r²SCAN+rVV10 run on AsCa2S2Sc [I4/mmm] finished: formation energy = -2.2 eV/atom
r²SCAN+rVV10 run on BaCl2 [P63/mmc] finished: formation energy = -2.9 eV/atom; vs measured: BaCl2 (Pnma): formation enthalpy = -858.5 kJ/mol (298 K, experimental value from the JANAF tables)
r²SCAN run on Mg7Mn5O16V4 [P-4m2] finished: formation energy = -2.4 eV/atom
r²SCAN run on Sr5VSb4 [C2] finished: formation energy = -1.1 eV/atom